Computed values

crystal, space group, system, method, remark, result, expt.
TiWN, "P31m, No. 157", -, r2SCAN, -, DOS within ~0.2 eV of E_F 0.396 states/eV per atom, -
CaTi2Pb2, "P4/nmm, No. 129", -, LDA, -, DOS within ~0.2 eV of E_F 1.702 states/eV per atom, -
ordered MnS0.5Se0.5, "P-6m2, No. 187", under uniaxial strain of +1% in the [1-100] direction, PBE, doubtful, DOS within ~0.2 eV of E_F 0.188 states/eV per atom, -
HfTiSe4, R-3m, at 6 GPa, LDA, -, DOS within ~0.2 eV of E_F 0.566 states/eV per atom, -
CoPdCu, P-3m1, -, PBE, -, DOS within ~0.2 eV of E_F 0.934 states/eV per atom; spin polarisation in the vicinity of the Fermi level -62.45 %; max. atomic spin moment m_s 1.741 Bohr magnetons, -
ordered ReS0.5Se1.5, "P3m1, No. 156", -, PBEsol, -, DOS within ~0.2 eV of E_F 0.710 states/eV per atom, -
GaAlNAs, Pmm2, -, AM05, -, DOS within ~0.2 eV of E_F 0.165 states/eV per atom; mean Fermi velocity ⟨v_F⟩ 4.701 10⁵ m/s, -
rock-salt chromium nitride, -, -, PBE, not the ground state, DOS within ~0.2 eV of E_F 1.188 states/eV per atom; mean Fermi velocity ⟨v_F⟩ 2.239 10⁵ m/s; spin polarisation in the vicinity of the Fermi level 70.11 %; max. atomic spin moment m_s 2.158 Bohr magnetons, "ordered moment 2.4 μB (for Cr, in the orthorhombic phase below the Néel point, by neutron diffraction)"
PbSiCSn, "Pmm2, No. 25", constrained to the GeSiCSn lattice, PBEsol, -, DOS within ~0.2 eV of E_F 0.272 states/eV per atom, -
HfSeTe, -, "sheet, on the lattice of MoSeTe", PBE, -, DOS within ~0.2 eV of E_F 0.398 states/eV per atom, -
WC-type niobium nitride, -, +1% (0001) biaxial strain, LDA+SOC, -, DOS within ~0.2 eV of E_F 0.129 states/eV per atom, -
GaInNSb, "R3m, No. 160", -, rVV10, -, DOS within ~0.2 eV of E_F 0.250 states/eV per atom, -
TiW, Cmmm, -2% biaxial strain in the (001) plane, WC, -, DOS within ~0.2 eV of E_F 1.396 states/eV per atom; mean Fermi velocity ⟨v_F⟩ 4.085 10⁵ m/s, -
Ag6GaBi, "Pmm2, No. 25", -0.75% (001) biaxial strain, PBEsol, -, DOS within ~0.2 eV of E_F 0.288 states/eV per atom; average in-plane stress (σ_xx + σ_yy)/2 (tensile > 0) -0.816 GPa, -
ZrWS2, "Pmm2, No. 25", "uniaxial ε_[010] = -3%, ε_⊥ = 0", PBE, -, DOS within ~0.2 eV of E_F 0.497 states/eV per atom; mean Fermi velocity ⟨v_F⟩ 4.862 10⁵ m/s; stress along the uniaxial loading direction (positive for tension) -10.69 GPa, -
HfNbSe4, -, "2D slab, in-plane uniaxial ε = +0.5%, ⊥ shortest lattice translation", PBEsol+SOC, doubtful, DOS within ~0.2 eV of E_F 0.430 states/eV per atom, -
Co2IrPd2Si5, "P4mm, No. 99", -, WC, -, DOS within ~0.2 eV of E_F 0.559 states/eV per atom, -
Ta2NbN3, "P-6, No. 174", -, PBE, -, "DOS within ~0.2 eV of E_F 0.108 states/eV per atom; directionally averaged bare plasma frequency 3.184 eV; free-carrier plasma energy in the ab plane 3.181 eV; ω_p ∥ c 3.189 eV; product of resistivity and electron mean free path, averaged over directions 33.76 10⁻¹⁶ Ω m²; resistivity–mean free path product in the basal plane 32.43 10⁻¹⁶ Ω m²", -
Ru2Nb3N5, "R-3m, No. 166", at a pressure of 12 GPa, LDA, -, DOS within ~0.2 eV of E_F 0.367 states/eV per atom, -
PtPdGeSi, "P21, No. 4", -, PBEsol, -, DOS within ~0.2 eV of E_F 0.268 states/eV per atom, -
TaWSe4, -, sheet, PBEsol, -, DOS within ~0.2 eV of E_F 0.547 states/eV per atom, -
Zr2Ti2NbN5, C2/m, -2% biaxial strain in the (001) plane, SCAN, -, DOS within ~0.2 eV of E_F 0.369 states/eV per atom, -
ordered Sr0.5Ba0.5RuO3, "Fm-3m, No. 225", at a pressure of 2 GPa, PBEsol, -, DOS within ~0.2 eV of E_F 0.591 states/eV per atom; spin polarisation in the vicinity of the Fermi level 11.09 %; max. atomic spin moment m_s 0.926 Bohr magnetons, -
ordered BiTe0.25Se0.75, "R-3m, No. 166", +2% (0001) biaxial strain, PBEsol, -, DOS within ~0.2 eV of E_F 0.536 states/eV per atom; energy difference ΔE with respect to the unstrained lattice 5.979 meV per atom; average in-plane stress (σ_xx + σ_yy)/2 (tensile > 0) 1.711 GPa, -